First-principles data

Compound, Space group, System, Method, Remark, V/N [A^3/atom], experiment
WSTe, Pm, -3% uniaxial strain along [010], PBE+D3(BJ), -, 21.1, -
InGaPBi, R3m, -, DFT-PBE, -, 29.7, -
FePb2TaO6 (iron lead tantalum oxide), "Fm-3m, No. 225", -1% uniaxial strain along [001], PET-OMat-S (machine-learned potential), not the ground state, 12.6, -
Y2InN3 (yttrium indium nitride), "P-3m1, No. 164", -2% uniaxial strain along [0001], DFT-PBE, -, 14.0, -
Bi2Te3 (bismuth telluride), "R-3m, No. 166", -1.5% biaxial strain in the (0001) plane, PET-OMAD-S+D3(BJ) (machine-learned potential), -, 31.1, unstrained Bi2Te3 (R-3m): volume = 33.87 Å³/atom (diffraction)
ordered Sn0.125Ge0.125Si0.75, "R3m, No. 160", -, DFT-PBE, -, 22.5, -
Ba2PbTi3O9 (barium lead titanium oxide), "Cmm2, No. 35", -, PBE+U, doubtful: this method may have relaxed the cell to another structure than the given one, 13.1, -
Li6CS, "P-6m2, No. 187", -, DFT-PBEsol, -, 11.9, -